Calculated properties

MnIrZn4 [C2/m], +0.5% uniaxial strain along [100]
functional: DFT (PBEsol)
density of states within about 0.4 eV of the Fermi level: 0.356 states/eV per atom
largest spin moment on one atom: 3.509 μB
energy relative to the unstrained cell: 0.187 meV/atom
uniaxial stress, positive in tension: 0.904 GPa

BiPd4InSb2 [P1]
functional: BEEF-vdW
density of states within about 0.4 eV of the Fermi level: 0.444 states/eV per atom

In4Ni4Ru3FeMn4 [P-43m]
functional: BEEF-vdW
density of states within about 0.4 eV of the Fermi level: 0.877 states/eV per atom
spin polarisation near the Fermi level: 14.43 %
largest spin moment on one atom: 3.369 μB

FeIr3 [Pm-3m], +1.6% uniaxial strain along [001], other dimensions held
functional: DFT (PBEsol)
density of states within about 0.4 eV of the Fermi level: 1.113 states/eV per atom
largest spin moment on one atom: 2.344 μB
magnetocrystalline anisotropy (positive for an easy axis): -1.551 meV/atom
magnetocrystalline anisotropy per volume (positive for an easy axis): -18.28 MJ/m³
orbital moment of the most magnetic element: 0.117 μB
energy relative to the unstrained cell: 5.039 meV/atom

PbSi5Ge6 [P3m1], at 0.5 GPa
functional: DFT-LDA
density of states within about 0.4 eV of the Fermi level: 0.167 states/eV per atom

C10H4P2S2 [P21/c]
functional: r²SCAN+D3(BJ)
remark: doubtful: the k-mesh, or the interpolation on it, may be too coarse
density of states within about 0.4 eV of the Fermi level: 0.112 states/eV per atom

Ni5B2 [Cmmm], spins ferromagnetic
functional: HISS
remark: doubtful: the cell isn't fully relaxed
density of states within about 0.4 eV of the Fermi level: 0.219 states/eV per atom
spin polarisation near the Fermi level: -16.09 %
largest spin moment on one atom: 0.968 μB

Cr3PtAu4 [P2/m], +1.2% uniaxial strain along [100]
functional: DFT (PBEsol)
density of states within about 0.4 eV of the Fermi level: 0.676 states/eV per atom
largest spin moment on one atom: 3.373 μB
energy relative to the unstrained cell: 0.811 meV/atom
uniaxial stress, positive in tension: 1.729 GPa

Nb6HfC2N5 [Imm2]
functional: hybrid DFT (HSE06)
density of states within about 0.4 eV of the Fermi level: 0.339 states/eV per atom

Mo2Re2S7Se [P3m1]
functional: vdW-DF-cx
density of states within about 0.4 eV of the Fermi level: 0.513 states/eV per atom

SnCdPb2Te4 [Cmme]
functional: DFT (r2SCAN)
density of states within about 0.4 eV of the Fermi level: 0.075 states/eV per atom
energy relative to the I4/mmm order: -10.37 meV/atom

B5AlP5As [P3m1], +3% uniaxial strain along [11-20], other dimensions held
functional: DFT (r2SCAN)
density of states within about 0.4 eV of the Fermi level: 0.038 states/eV per atom
energy relative to the unstrained cell: 10.89 meV/atom
uniaxial stress, positive in tension: 8.701 GPa

TaNbN2 [Pm], Pm order with 33% unlike pairs
functional: DFT (r2SCAN)
density of states within about 0.4 eV of the Fermi level: 0.121 states/eV per atom
energy relative to the Pmm2 order with 25% unlike pairs: -0.506 meV/atom

IrSn [Pm-3m]
functional: SCAN
density of states within about 0.4 eV of the Fermi level: 0.847 states/eV per atom

Mo2Re2SSe7 [Cm]
functional: rev-vdW-DF2
density of states within about 0.4 eV of the Fermi level: 0.193 states/eV per atom

Pd4Co2Fe2As3P [Fmm2]
functional: HSEsol
density of states within about 0.4 eV of the Fermi level: 0.383 states/eV per atom

In3NAsSb [Cm], Cm order with 67% unlike pairs
functional: HSEsol
density of states within about 0.4 eV of the Fermi level: 0.146 states/eV per atom

Al8Y3Ca [R3m], -3% biaxial strain in the (0001) plane, other dimensions held
functional: r²SCAN+rVV10
density of states within about 0.4 eV of the Fermi level: 0.490 states/eV per atom

AuPt3Sb8 [R-3]
functional: vdW-DF-C09
density of states within about 0.4 eV of the Fermi level: 0.312 states/eV per atom

Ni5Co6Ir [Cmmm]
functional: DFT (PBEsol)
density of states within about 0.4 eV of the Fermi level: 1.226 states/eV per atom
spin polarisation near the Fermi level: -49.19 %
shear modulus (Hill average): 122.9 GPa
Young's modulus (Hill average): 315.3 GPa
largest spin moment on one atom: 1.703 μB
Poisson's ratio (Hill average): 0.283

Cu9In4 [P-43m], at 2.5 GPa
functional: OFR2
density of states within about 0.4 eV of the Fermi level: 0.188 states/eV per atom

Pt4ZrSe8Te2 [P3m1]
functional: PBEsol+SOC
density of states within about 0.4 eV of the Fermi level: 0.331 states/eV per atom

Al2TaO4 [Imma]
functional: BEEF-vdW
density of states within about 0.4 eV of the Fermi level: 0.404 states/eV per atom

Pt2Ta3ZrGe4 [P1], P1 order with 50% unlike pairs
functional: DFT (r2SCAN)
density of states within about 0.4 eV of the Fermi level: 0.407 states/eV per atom

RuZrSi [Pnma]
functional: DFT-LDA
density of states within about 0.4 eV of the Fermi level: 0.539 states/eV per atom

Y3ZnGa2 [I4/mmm], +3% biaxial strain in the (001) plane
functional: DFT (PBEsol)
density of states within about 0.4 eV of the Fermi level: 0.627 states/eV per atom
energy relative to the unstrained cell: 11.77 meV/atom
mean in-plane stress, positive in tension: 2.987 GPa

Ni5Pd5Co2 [C2/m]
functional: DFT (r2SCAN)
density of states within about 0.4 eV of the Fermi level: 0.983 states/eV per atom
spin polarisation near the Fermi level: -72.59 %
largest spin moment on one atom: 2.148 μB

InCu4Mn [F-43m], spins up-up-down-down
functional: DFT (r2SCAN)
density of states within about 0.4 eV of the Fermi level: 0.399 states/eV per atom
largest spin moment on one atom: 4.024 μB
measured: InCu4Mn (P63mc): ordered moment = 4.5 μB (for Mn, at 22 K, by neutron diffraction)

PtPd7Zr4Mg4 [Cm]
functional: DFT (r2SCAN)
density of states within about 0.4 eV of the Fermi level: 0.584 states/eV per atom

Ag2HgSnTe4 [Amm2]
functional: DFT (PBEsol)
density of states within about 0.4 eV of the Fermi level: 0.331 states/eV per atom
energy relative to the I-42m order: 32.46 meV/atom

AgNiCoSb4 [C2/m], +1% biaxial strain in the (010) plane, other dimensions held
functional: DFT (r2SCAN)
density of states within about 0.4 eV of the Fermi level: 0.525 states/eV per atom

Sb4MnSe8 [R-3m]
functional: DFT (PBEsol)
density of states within about 0.4 eV of the Fermi level: 0.394 states/eV per atom
spin polarisation near the Fermi level: 12.16 %
largest spin moment on one atom: 3.695 μB